First-principles data

Formula	Case	Functional	Remark	Highest optical phonon frequency at Γ [cm⁻¹]	lab value
zinc-blende BP	(001)-plane biaxial strain: +3%	PBE	without LO-TO splitting	768	unstrained BP (zinc blende, F-43m): highest zone-centre phonon 794 cm⁻¹ (300 K, Raman scattering)